Computed values

Q: What does PBEsol give for TaNbGe in Fmmm (uniaxially strained by -1% along [001]) (remark: without LO-TO splitting)?
A: The maximum zone-center phonon frequency (no LO-TO splitting) is 310 cm⁻¹.

Task: estimate the PET-OMat-S (machine-learned potential) result for HfCu₃S₄ in P-43m (fixed HfAg₃S₄ cell) (remark: without LO-TO splitting).
Answer: maximum zone-center phonon frequency (no LO-TO splitting) 383 cm⁻¹

Q: What does PBEsol give for Au4ZnGe2 in P4/mmm (remark: without LO-TO splitting)?
A: The maximum zone-center phonon frequency (no LO-TO splitting) is 167 cm⁻¹.

Q: What does PET-OMat-S (machine-learned potential) give for TiPt₂O₆ in P-31m (remark: without LO-TO splitting)?
A: The maximum zone-center phonon frequency (no LO-TO splitting) is 679 cm⁻¹.

Q: What does r²SCAN give for Hf3ZrGe4Sb4 in I4mm (at 2 GPa) (remark: without LO-TO splitting)?
A: The maximum zone-center phonon frequency (no LO-TO splitting) is 224 cm⁻¹.

Q: What does PBEsol give for BaGaAlSe₄ in P4/nbm (remark: without LO-TO splitting)?
A: The maximum zone-center phonon frequency (no LO-TO splitting) is 390 cm⁻¹.

Q: What does PBEsol give for Cd₂HgZn₃S₆ in P3m1 (biaxial ε∥ = -2%, (10-10) plane) (remark: without LO-TO splitting)?
A: The maximum zone-center phonon frequency (no LO-TO splitting) is 346 cm⁻¹.

Q: What does HSE06 give for Sr5TeSe4 in I4/mmm (at 1 GPa) (remark: without LO-TO splitting)?
A: The maximum zone-center phonon frequency (no LO-TO splitting) is 183 cm⁻¹.

Task: estimate the PET-MAD-S 1.6+D3(BJ) (machine-learned potential) result for PN₂Cl₅ in P1 (remark: without LO-TO splitting).
Answer: maximum zone-center phonon frequency (no LO-TO splitting) 2441 cm⁻¹

Q: What does PBEsol give for Ga₂Al₂AsSb₃ in Cm (fixed Ga₂Al₂PSb₃ cell) (remark: without LO-TO splitting)?
A: The maximum zone-center phonon frequency (no LO-TO splitting) is 342 cm⁻¹.

Task: estimate the PBEsol result for Mo₄B₂SnGe in P-6m2 (remark: without LO-TO splitting).
Answer: maximum zone-center phonon frequency (no LO-TO splitting) 656 cm⁻¹

Task: estimate the PBEsol result for AgHg₂GaS₄ in I-42m (biaxial ε∥ = +2%, (001) plane) (remark: without LO-TO splitting).
Answer: maximum zone-center phonon frequency (no LO-TO splitting) 326 cm⁻¹

Q: What does HSE06 give for TaMo₂N in C2/m (fixed TaV₂N cell) (remark: without LO-TO splitting)?
A: The maximum zone-center phonon frequency (no LO-TO splitting) is 866 cm⁻¹.

Task: estimate the PET-OMat-S (machine-learned potential) result for CsVS₂ in C2/c (remark: without LO-TO splitting).
Answer: maximum zone-center phonon frequency (no LO-TO splitting) 440 cm⁻¹

Q: What does HSE06 give for CsRb₂NbSe₃Te in Cm (uniaxially strained by +3% along [010]) (remark: without LO-TO splitting)?
A: The maximum zone-center phonon frequency (no LO-TO splitting) is 323 cm⁻¹.

Q: What does WC give for Ca2Cu3 in P-3m1 (remark: without LO-TO splitting)?
A: The maximum zone-center phonon frequency (no LO-TO splitting) is 262 cm⁻¹.

Q: What does HSE06 give for NiPdAg₄ in Pmmm (fixed PtPdAg₄ cell) (remark: without LO-TO splitting)?
A: The maximum zone-center phonon frequency (no LO-TO splitting) is 162 cm⁻¹.

Q: What does PBEsol give for LiFe₂SiP in I4mm (remark: without LO-TO splitting)?
A: The maximum zone-center phonon frequency (no LO-TO splitting) is 459 cm⁻¹.

Task: estimate the MEAM (force field) result for CoMn in R-3m (remark: without LO-TO splitting).
Answer: maximum zone-center phonon frequency (no LO-TO splitting) 253 cm⁻¹

Task: estimate the r²SCAN result for ZrGe2CuN in P4/mmm (remark: without LO-TO splitting).
Answer: maximum zone-center phonon frequency (no LO-TO splitting) 578 cm⁻¹

Task: estimate the HSE06 result for AgMn₂InTe₄ in I-42m (biaxial ε∥ = +1.5%, (001) plane) (remark: without LO-TO splitting).
Answer: maximum zone-center phonon frequency (no LO-TO splitting) 182 cm⁻¹

Q: What does PET-OMat-S (machine-learned potential) give for Co₃Ge in Pm-3m (remark: without LO-TO splitting)?
A: The maximum zone-center phonon frequency (no LO-TO splitting) is 262 cm⁻¹.

Task: estimate the PET-OMAD-S (machine-learned potential) result for gallium(III) phosphate in I-4 (remark: without LO-TO splitting).
Answer: maximum zone-center phonon frequency (no LO-TO splitting) 1032 cm⁻¹

Q: What does PBEsol give for scandium orthovanadate in P2/c (remark: without LO-TO splitting)?
A: The maximum zone-center phonon frequency (no LO-TO splitting) is 846 cm⁻¹.
Experimentally, ScVO4 (I41/a) has a highest zone-centre phonon of 826.1 cm⁻¹ (powder, Raman).

Q: What does GFN1-xTB (tight binding) give for Ga₂Al₂PAs₃ in R3m (remark: without LO-TO splitting)?
A: The maximum zone-center phonon frequency (no LO-TO splitting) is 355 cm⁻¹.

Task: estimate the PET-MAD-S 1.6 (machine-learned potential) result for AgTaWMo in Pmmm (remark: without LO-TO splitting).
Answer: maximum zone-center phonon frequency (no LO-TO splitting) 244 cm⁻¹

Q: What does PET-OMat-S (machine-learned potential) give for HfZrSn in I4mm (remark: without LO-TO splitting)?
A: The maximum zone-center phonon frequency (no LO-TO splitting) is 186 cm⁻¹.

Q: What does HSE06 give for Y₄HfZrN₆ in C2/m (biaxial ε∥ = -3.6%, (001) plane) (remark: without LO-TO splitting)?
A: The maximum zone-center phonon frequency (no LO-TO splitting) is 618 cm⁻¹.

Task: estimate the PBEsol result for MgPbF₆ in R-3 (remark: without LO-TO splitting).
Answer: maximum zone-center phonon frequency (no LO-TO splitting) 549 cm⁻¹

Q: What does HSE06 give for Sn3HfO8 in P-4m2 (at 2.5 GPa) (remark: without LO-TO splitting)?
A: The maximum zone-center phonon frequency (no LO-TO splitting) is 781 cm⁻¹.

Task: estimate the PET-OMat-S (machine-learned potential) result for In₃PO₇ in R3m (remark: without LO-TO splitting).
Answer: maximum zone-center phonon frequency (no LO-TO splitting) 1001 cm⁻¹

Task: estimate the PET-MAD-S 1.6 (machine-learned potential) result for LuGe2TaO8 in I-4 (remark: without LO-TO splitting).
Answer: maximum zone-center phonon frequency (no LO-TO splitting) 798 cm⁻¹